Relaxed structures from a DFT study of 2H-MoSe2 (P63/mmc) with Si on 2.08% of the Se sites (6.7×10²⁰ cm⁻³); bulk layered crystal, periodic array of neutral dopants, at the undoped r2SCAN+rVV10 lattice

They can include metastable forms, forms that only their symmetry keeps from distorting, and reference structures, such as a clean host or a free molecule. Many lattices were held, and may come from another functional.

A doped cell (24 Mo, 47 Se and 1 Si atoms), relaxed in r2SCAN+rVV10 on the undoped crystal's lattice:
72
Lattice="9.916 -5.725 0 0 -11.45 0 0 0 -13.0926" pbc="T T T"
Se 6.611 -13.363 -11.466
Se 1.654 -10.501 -11.471
Se 4.958 -10.501 -11.467
Se 8.264 -10.5 -11.467
Se 0 -7.636 -11.471
Se 3.305 -7.637 -11.466
Se 6.61 -7.637 -11.467
Se 1.652 -4.775 -11.467
Se 4.959 -4.776 -11.467
Se 8.262 -4.776 -11.471
Se 0 -1.912 -11.466
Se 3.306 -1.912 -11.467
Mo 4.959 -12.409 -9.806
Mo 8.265 -12.41 -9.805
Mo 0 -9.546 -9.815
Mo 3.304 -9.546 -9.805
Mo 6.611 -9.546 -9.808
Mo 1.652 -6.685 -9.805
Mo 4.957 -6.684 -9.806
Mo 8.264 -6.682 -9.805
Mo 0 -3.82 -9.806
Mo 3.305 -3.821 -9.808
Mo 6.613 -3.821 -9.805
Mo 1.652 -0.956 -9.805
Se 8.272 -16.22 -8.145
Se 6.612 -13.363 -8.146
Se 1.644 -10.495 -8.145
Se 4.959 -10.5 -8.148
Se 8.263 -10.5 -8.148
Se 0 -7.648 -8.145
Se 3.305 -7.638 -8.146
Se 6.611 -7.638 -8.148
Se 1.653 -4.775 -8.148
Se 4.958 -4.775 -8.148
Se 0 -1.911 -8.146
Se 3.306 -1.913 -8.148
Se 6.595 -15.256 -4.954
Se 8.252 -12.385 -4.955
Se 3.322 -9.531 -4.955
Se 6.611 -9.534 -4.953
Se 1.664 -6.66 -4.955
Se 8.259 -6.687 -4.955
Se 3.306 -3.809 -4.953
Se 1.658 -0.962 -4.955
Se 4.955 -12.395 -4.93
Se 4.961 -6.67 -4.93
Se 0 -3.812 -4.93
Si 0 -9.534 -4.517
Mo 6.616 -13.354 -3.283
Mo 1.765 -10.553 -3.268
Mo 4.969 -10.47 -3.28
Mo 8.242 -10.488 -3.28
Mo 3.301 -7.629 -3.284
Mo 6.621 -7.644 -3.28
Mo 0 -7.495 -3.268
Mo 1.674 -4.763 -3.281
Mo 8.151 -4.828 -3.267
Mo 4.947 -4.745 -3.28
Mo 0 -1.895 -3.284
Mo 3.295 -1.92 -3.28
Se 0 -9.533 -1.727
Se 4.955 -12.395 -1.633
Se 8.234 -12.372 -1.596
Se 3.341 -9.52 -1.596
Se 6.611 -9.534 -1.611
Se 4.961 -6.67 -1.633
Se 8.258 -6.709 -1.596
Se 1.683 -6.647 -1.596
Se 0 -3.812 -1.633
Se 3.305 -3.809 -1.611
Se 6.575 -3.796 -1.595
Se 1.659 -0.984 -1.596
